DFT results

SevenNet-0 (machine-learned potential) gives KScTi2O6 (I-42m) a formation energy from the elements of -2.9 eV/atom.
MACE-MPA-0 (machine-learned potential) gives cubic GeO3Zr (Pm-3m, cubic) a formation energy from the elements of -2.1 eV/atom.
PET-OMat-S (machine-learned potential) gives cubic intermetallic HfPdAl (F-43m, cubic) a formation energy from the elements of -0.5 eV/atom.
PET-OMat-S (machine-learned potential) predicts that MgGdFe4 (F-43m) (remark: not the ground state) has a formation energy from the elements of 0.0 eV/atom.
r2SCAN meta-GGA predicts that orthorhombic As3In6PSb2 (Pmm2, orthorhombic) (remark: doubtful: it includes the strain energy of another functional's geometry) has a formation energy from the elements of -0.3 eV/atom.
PBE+D3(BJ) predicts that rhombohedral In3SbTe6 (R3m, rhombohedral) has a formation energy from the elements of -0.2 eV/atom.
DFT (PBEsol) predicts that rhombohedral intermetallic LuYAg6 (R-3m, rhombohedral) has a formation energy from the elements of -0.2 eV/atom.
DFT-LDA predicts that rhombohedral In2PSb (R3m, rhombohedral) has a formation energy from the elements of -0.1 eV/atom.
SevenNet-l3i5 (machine-learned potential) predicts that trigonal CdSeTe5Zn5 (P3m1, trigonal) has a formation energy from the elements of -0.5 eV/atom.
As measured, SbI3 (R-3) has a formation enthalpy of -100.4 kJ/mol (298 K). DFT (PBE) predicts that trigonal antimony triiodide (P-31m, trigonal) (remark: doubtful: it includes the strain energy of another functional's geometry) has a formation energy from the elements of -0.5 eV/atom.
optB88-vdW gives monoclinic S5Se3Ta2W2 (Cm, monoclinic) a formation energy from the elements of -1.0 eV/atom.
Experiment gives RbF (Fm-3m) a formation enthalpy of -132.8 kcal/mol (298 K). SevenNet-0 (machine-learned potential) predicts that RbF (F-43m) has a formation energy from the elements of -2.6 eV/atom.
SevenNet-l3i5 (machine-learned potential) gives orthorhombic hafnium zirconium oxide HfZr3O8 (C222, orthorhombic) a formation energy from the elements of -3.4 eV/atom.
r2SCAN meta-GGA gives monoclinic tantalum vanadium oxide TaVO5 (Pm, monoclinic) (remark: doubtful: it includes the strain energy of another functional's geometry) a formation energy from the elements of -2.7 eV/atom.
DFT (PBE) gives AgAlCl4 (P-42c) a formation energy from the elements of -1.3 eV/atom.
MACE-MPA-0 (machine-learned potential) gives cubic zirconium monotelluride (F-43m, cubic) a formation energy from the elements of -0.1 eV/atom.
r2SCAN meta-GGA predicts that YScInN3 (P3m1) (remark: doubtful: it includes the strain energy of another functional's geometry) has a formation energy from the elements of -1.4 eV/atom.
PET-MAD-S 1.6 (machine-learned potential) predicts that Lu6ZnInC2 (P4/mmm) has a formation energy from the elements of -0.6 eV/atom.
MACE-MPA-0 (machine-learned potential) gives hexagonal chromium niobium nitride CrNbN2 (P-6m2, hexagonal) (remark: not the ground state) a formation energy from the elements of -0.6 eV/atom.
r2SCAN meta-GGA predicts that tetragonal O8Si3Sn (P-4m2, tetragonal) has a formation energy from the elements of -2.6 eV/atom.
PBE+U predicts that tetragonal intermetallic GdPt2Sn2 (P4/nmm, tetragonal) has a formation energy from the elements of -0.8 eV/atom.
optB88-vdW gives trigonal C2HfSi (P3m1, trigonal) (remark: doubtful: it includes the strain energy of another functional's geometry) a formation energy from the elements of -0.2 eV/atom.
PET-OMat-S (machine-learned potential) predicts that orthorhombic PSbSiZn (Pmm2, orthorhombic) has a formation energy from the elements of 0.0 eV/atom.
r2SCAN meta-GGA predicts that orthorhombic CdPbSSe (Pmm2, orthorhombic) (remark: doubtful: it includes the strain energy of another functional's geometry) has a formation energy from the elements of -0.6 eV/atom.